{"compound": "AuCd", "space_group": "R-3m, No. 166", "method": "PET-OMat-S (machine-learned potential)", "mean atomic volume [Å3/atom]": 20, "observed": "AuCd (Pm-3m): volume 18.30 Å³/atom (diffraction)"}
{"compound": "GeO8SiSn2", "space_group": "Pm, No. 6", "method": "SevenNet-0 (machine-learned potential)", "mean atomic volume [Å3/atom]": 11}
{"compound": "KLaO6Ti2", "space_group": "Fm-3m, No. 225", "method": "SevenNet-l3i5 (machine-learned potential)", "mean atomic volume [Å3/atom]": 12}
{"compound": "BeGeP4SnZn", "space_group": "I-4, No. 82", "method": "PET-OMAD-S (machine-learned potential)", "mean atomic volume [Å3/atom]": 20}